At the HSE06+D3 level, HfSn<sub>2</sub>S<sub>3</sub>Se<sub>3</sub> (R3, No. 146) shows a calculated smallest direct gap of 1.637 eV.
At the HSE06 level, a sheet of Ge2Bi2Se5 (P-3m1) (2 layers) shows a calculated smallest direct gap of 0.880 eV.
According to HSE06, the (001) surface of AuAsTe (C2/m) (6.6 Å film) has a calculated smallest direct gap of 1.592 eV.
At the HSE06 level, Li<sub>2</sub>TeF<sub>6</sub> (10-11) (P-31m, No. 162) (d<sub>slab</sub> = 9.6 Å) shows a calculated smallest direct gap of 5.418 eV.
At the r²SCAN+rVV10 level, KGeNO (100) (Pca2<sub>1</sub>, No. 29) (d<sub>slab</sub> = 5.7 Å) shows a calculated smallest direct gap of 2.619 eV.
According to HSE12, a two-dimensional (2D) nanosheet of MoTe<sub>2</sub> (P-6m2, No. 187) (4 layers thick) has a calculated smallest direct gap of 1.603 eV and a hole mass (harmonic mean over directions) of 0.532 m_e. Measurements on bulk MoTe2 (P63/mmc) find a smallest direct gap of 1.03 eV (room-temperature photoluminescence).
At the HSE06 level, Ba<sub>2</sub>Se<sub>3</sub> (010) (Cmc2<sub>1</sub>, No. 36) (d<sub>slab</sub> = 8.8 Å) shows a calculated smallest direct gap of 2.367 eV.
According to vdW-DF3-opt1, ordered SnS<sub>0.5</sub>Te<sub>0.5</sub> (010) (Pmc2<sub>1</sub>, No. 26) (d<sub>slab</sub> = 13.8 Å) (remark: doubtful: the cells may differ in a second way, such as a distortion that only some of them made, so their differences needn't come from the stated change) has a calculated smallest direct gap of 0.505 eV.
At the HSE06+D3 level, a two-dimensional (2D) nanosheet of ZrPtSSe<sub>3</sub> (Cm, No. 8) (1-layer slab) shows a calculated smallest direct gap of 1.565 eV and a hole mass (harmonic mean over directions) of 0.444 m_e.
At the HSE06 level, ordered Mg<sub>0.2</sub>Zn<sub>0.8</sub>Se<sub>0.8</sub>Te<sub>0.2</sub> (Imm2, No. 44) shows a calculated smallest direct gap of 2.127 eV.
According to r2SCAN, MgS<sub>2</sub> (11-20) (R-3m, No. 166) (d<sub>slab</sub> = 7.9 Å) has a calculated smallest direct gap of 1.696 eV.
At the HSE06 level, ordered Mg<sub>0.4</sub>Cd<sub>0.6</sub>Se<sub>0.6</sub>Te<sub>0.4</sub> (11-20) (R3m, No. 160) (d<sub>slab</sub> = 6.6 Å) shows a calculated smallest direct gap of 2.539 eV.